Calculated properties

Rb$_{2}$HfCl$_{4}$Br$_{2}$ (C2/m), same cell size and shape as Cs$_{2}$HfCl$_{4}$Br$_{2}$
functional: rSCAN
calculated smallest valence-to-conduction band gap at the same k-point: 4.241 eV

CsScTe$_{2}$ (P6$_{3}$/mmc), same cell size and shape as RbScTe$_{2}$
functional: RS-DDH
calculated smallest valence-to-conduction band gap at the same k-point: 2.267 eV

ScGaN$_{2}$ (Cm), same cell size and shape as ScAlN$_{2}$
functional: LAK
calculated smallest valence-to-conduction band gap at the same k-point: 1.496 eV

Pb2SeTe, sheet
functional: evGW0@r2SCAN
calculated smallest valence-to-conduction band gap at the same k-point: 1.882 eV

cubic YOH (F-43m)
functional: HSEsol
calculated smallest valence-to-conduction band gap at the same k-point: 5.363 eV
m$_{h}$* (harmonic average over directions): 1.546 mₑ

C$_{22}$H$_{14}$N$_{2}$ (P2$_{1}$/c)
functional: HISS
calculated smallest valence-to-conduction band gap at the same k-point: 3.017 eV

CsMgIrCl$_{6}$ (P312)
functional: HSEsol
calculated smallest valence-to-conduction band gap at the same k-point: 3.890 eV

Ru$_{2}$SiGe (P2$_{1}$)
functional: HSE
calculated smallest valence-to-conduction band gap at the same k-point: 0.772 eV
experimental value: RuSi0.5Ge0.5 (alloy, P213): band gap 0.2 eV (electrical transport)

K$_{2}$CdGeSe$_{4}$ (I-4)
functional: GW (G₀W₀@r2SCAN)
calculated smallest valence-to-conduction band gap at the same k-point: 3.058 eV
median photon energy of the optical transitions: 6.729 eV

Ba$_{2}$BiPO$_{2}$Te$_{3}$ (Cm)
functional: GGA-PBEsol
calculated smallest valence-to-conduction band gap at the same k-point: 1.251 eV

HgZn$_{3}$Se$_{4}$ (P-4m2)
functional: HSE
calculated smallest valence-to-conduction band gap at the same k-point: 1.467 eV
m$_{h}$* (harmonic average over directions): 0.256 mₑ

Ca$_{3}$STe$_{2}$ (P-3m1)
functional: HSE
calculated smallest valence-to-conduction band gap at the same k-point: 3.230 eV
m$_{h}$* (harmonic average over directions): 0.372 mₑ
G$_{VRH}$: 29.09 GPa
Young's modulus (Voigt–Reuss–Hill average): 71.71 GPa
elastic tensor component C$_{11}$: 80.00 GPa
elastic tensor component C$_{12}$: 24.92 GPa

AgPS (Pnma)
functional: r²SCAN
calculated smallest valence-to-conduction band gap at the same k-point: 0.517 eV

cubic antiperovskite Sr$_{3}$SiO (Pm-3m)
functional: B3PW91
calculated smallest valence-to-conduction band gap at the same k-point: 0.738 eV
experimental value: Sr3SiO (Pnma): band gap 0.84 eV (powder, diffuse reflectance)

As$_{2}$SSe$_{2}$ (C2/m), pressurized to 1 GPa
functional: MN12-SX
calculated smallest valence-to-conduction band gap at the same k-point: 1.396 eV
m$_{h}$* (harmonic average over directions): 0.467 mₑ
median photon energy of the optical transitions: 3.580 eV

C$_{12}$H$_{10}$Cl$_{2}$CdN$_{2}$O$_{4}$ (P-1)
functional: MS2
calculated smallest valence-to-conduction band gap at the same k-point: 3.000 eV

MgLi$_{2}$SiTe$_{4}$ (I-42m)
functional: AM05
calculated smallest valence-to-conduction band gap at the same k-point: 1.488 eV

Cd$_{3}$ZnSe$_{4}$ (P-43m)
functional: DD-r2SCANH
calculated smallest valence-to-conduction band gap at the same k-point: 1.853 eV

InGaS$_{3}$ (P6$_{1}$), +2% biaxial strain parallel to (0001)
functional: M06-2X
calculated smallest valence-to-conduction band gap at the same k-point: 5.708 eV
experimental value: unstrained InGaS3 (P61): band gap 2.73 eV (imaging spectroscopic ellipsometry)

Cs$_{2}$InCl$_{5}$ (P4/mmm), under uniaxial strain of -0.5% in the [100] direction
functional: GGA-PBEsol
calculated smallest valence-to-conduction band gap at the same k-point: 2.903 eV

M'-lutetium tantalate (P2/c), -2% biaxial strain parallel to (100)
functional: BEEF-vdW
calculated smallest valence-to-conduction band gap at the same k-point: 4.349 eV

Lu$_{2}$MoO$_{6}$ (I-42m)
functional: HSE
calculated smallest valence-to-conduction band gap at the same k-point: 5.329 eV
G$_{VRH}$: 49.49 GPa
Young's modulus (Voigt–Reuss–Hill average): 132.6 GPa
elastic tensor component C$_{11}$: 178.3 GPa
elastic tensor component C$_{12}$: 119.0 GPa
elastic tensor component C$_{13}$: 105.2 GPa

BaPbZr$_{2}$O$_{6}$ (Amm2)
functional: revTPSS
calculated smallest valence-to-conduction band gap at the same k-point: 3.396 eV

Y2Si2O7 (C2/m), on the lattice of La2Si2O7
functional: HISS+SOC
calculated smallest valence-to-conduction band gap at the same k-point: 6.833 eV

Ga$_{2}$SeS (P2/m), under uniaxial strain of -1% in the [010] direction
functional: PBE0
calculated smallest valence-to-conduction band gap at the same k-point: 3.166 eV

GaAl$_{3}$P$_{4}$ (Pmm2), +1.5% equibiaxial strain in (100), other strain components zero
functional: HSE
calculated smallest valence-to-conduction band gap at the same k-point: 2.293 eV

Ga$_{2}$AlPAs$_{2}$ (Imm2), -2% biaxial strain parallel to (010)
functional: GLLB-SC
calculated smallest valence-to-conduction band gap at the same k-point: 2.008 eV

InNbP$_{2}$O$_{8}$ (C2/m), pressurized to 9 GPa
functional: HSE
calculated smallest valence-to-conduction band gap at the same k-point: 1.614 eV
median photon energy of the optical transitions: 7.053 eV

ZrSiC$_{2}$ (P3m1), +0.75% biaxial strain parallel to (0001)
functional: HSE06@PBE
calculated smallest valence-to-conduction band gap at the same k-point: 1.030 eV

SrCd2Br6 (C2/m)
functional: PBEsol+D3(BJ)
calculated smallest valence-to-conduction band gap at the same k-point: 2.624 eV

Ca$_{3}$Ti$_{2}$O$_{7}$ (Cmc2$_{1}$), pressurized to 20 GPa
functional: HLE16
calculated smallest valence-to-conduction band gap at the same k-point: 2.578 eV
experimental value: Ca3Ti2O7 (Cmc21) at ambient pressure: band gap 3.94 eV (single crystal, 300 K, optical absorption)

neon (Im-3m), +3% equibiaxial strain in (001), other strain components zero
functional: revPBE0
calculated smallest valence-to-conduction band gap at the same k-point: 15.65 eV
experimental value: unstrained Ne (solid, Fm-3m): band gap 21.5 eV (4.2 K, exciton absorption series limit)